Within PBEsol, Sr5N2Se2 (space group C2/m) (at 4 GPa) is found to have a V/N of 24 Å³/atom. Ga2ZnSeTe3 (space group P1) (P1 order with 50% unlike pairs) was studied in PBEsol, where its V/N equals 28 Å³/atom. Within PET-OMAD-S (machine-learned potential), Ba4AgAuO6 (space group Cmcm) (at 20 GPa) is found to have a V/N of 15 Å³/atom. Experiment gives Ba4AgAuO6 (Cmcm) at ambient pressure a volume of 18.22 Å³/atom (diffraction). Within LDA, Au2Pb (space group Fd-3m) (-1.5% biaxial strain in the (001) plane) is found to have a V/N of 20 Å³/atom. When unstrained Au2Pb (Fd-3m) is measured, the volume is 20.75 Å³/atom (diffraction).